[BEEF-vdW] Ba2LaTaO6 (No. 148), ε_[1-100] = +0.75%, uniaxial (remark: doubtful): hole mass (harmonic mean over directions) = 2.033 m_e
[PBEsol] BeZrIrAl (P42/mmc): density of states within about 0.4 eV of the Fermi level = 0.448 states/eV per atom, energy relative to the F-43m order = 129.4 meV/atom
[EAM (force field)] Ti3MoAl2 (No. 164), ε_[0001] = +1.5%, uniaxial: volume = 17.8 Å³/atom
[PBEsol] TaZnAl2 (No. 139): bulk modulus = 140 GPa
[PBEsol] TiFeNiGa (No. 216) (remark: not the ground state): density = 7.978 g/cm³, mean distance to the nearest neighbour = 2.504 Å, lattice constant a = 5.782 Å, mean distance from the Ga site to its 8 nearest neighbours = 2.504 Å
[EAM (force field)] Pt3Ag5 (No. 123): volume = 16.1 Å³/atom
[mBEEF] MnCo2Al (No. 221): magnetic moment = 1.20 μB/atom [observed: MnCo2Al (B2, Pm-3m): saturation moment per atom = 0.72 μB (film, 298 K, Brillouin light scattering)]
[PBEsol] MoRh2Co (Cmcm): formation energy = -0.20 eV/atom
[GLLB-SC] C3H9ClGe (No. 11), 4 GPa: hole mass (harmonic mean over directions) = 1.471 m_e
[r2SCAN] Pb3Mg5S8 (No. 156): density = 3.901 g/cm³, mean distance to the nearest neighbour = 2.535 Å, lattice constant a = 4.093 Å, lattice constant c = 29.33 Å, mean distance from the Mg site to its 4 nearest neighbours = 2.463 Å
[HISS] PtRuNiSi3 (Pm): calculated band gap = 0.00 eV
[LDA] epsilon-FeSi (No. 198), 8 GPa: volume = 10.1 Å³/atom
[rev-vdW-DF2] MoO3 (No. 63), ε_[100] = -1%, uniaxial: energy relative to the unstrained cell = 1.840 meV/atom, uniaxial stress, positive in tension = -4.316 GPa
[PBEsol] Ba2ScFeO6 (No. 123), parallel spin configuration: largest spin moment on one atom = 2.420 μB, density of states within about 0.4 eV of the Fermi level = 0.401 states/eV per atom, spin polarisation near the Fermi level = -9.52 %
[PET-OMat-S (machine-learned potential)] RbLiMoO4 (No. 173) (remark: without LO-TO splitting): highest zone-center phonon = 868 cm-1
[HSE06] MnN (No. 139), ε_biax = +1% in the (100) plane: calculated band gap = 0.00 eV
[r2SCAN] orthorhombic Cr2B, +4.5% axial strain along [100] at fixed cross-section: energy relative to the unstrained cell = 31.35 meV/atom, uniaxial stress, positive in tension = 23.03 GPa
[r2SCAN] NaFeO2 (No. 166), with the lattice vectors of NaCoO2: largest spin moment on one atom = 4.096 μB [observed: unstrained NaFeO2 (β, Pna21): ordered moment = 4.2 μB (for Fe, 290 K)]
[DD-r2SCANH] LiBSe2 (No. 122): onset of strong absorption (10 per μm) = 5.028 eV, reflectance at 589 nm = 17.45 %, refractive index at 589 nm = 2.435, extinction coefficient at 589 nm = 0.000, refractive index at 193 nm = 3.105, extinction coefficient at 193 nm = 1.576
[PET-OMAD-S (machine-learned potential)] Sn3SeTe2 (P-3m1), +0.5% uniaxial strain along [0001]: lowest optical phonon at the zone centre (negative if imaginary) = 31.23 cm⁻¹
[PBEsol] CaPb4Se5 (No. 87): hole mass (harmonic mean over directions) = 0.264 m_e, median energy of the optical transitions = 2.755 eV
[PBEsol] FeCoPdNi (No. 10), ε_biax = +1% in the (001) plane: density of states within about 0.2 eV of the Fermi level = 0.946 states/eV per atom, mean Fermi velocity = 3.114 10⁵ m/s, spin polarisation near the Fermi level = -68.18 %, largest spin moment on one atom = 2.820 μB, energy relative to the unstrained cell = 3.098 meV/atom, mean in-plane stress, positive in tension = 4.317 GPa
[LDA] Ag2CuSbSe4 (No. 42): density of states within about 0.4 eV of the Fermi level = 0.420 states/eV per atom
[r2SCAN+rVV10] C6H16I2N2Pd (No. 15), 4 GPa: lattice constant a = 7.484 Å, lattice constant b = 14.09 Å, lattice constant c = 9.678 Å, density = 3.248 g/cm³, mean distance to the nearest neighbour = 1.265 Å, shortest distance from Pd to its first shell of neighbours = 2.101 Å [observed: C6H16I2N2Pd (C2/c): a = 7.927, b = 14.691, c = 10.531 Å (single crystal, 100 K, single-crystal X-ray diffraction, on the paper's own axes)]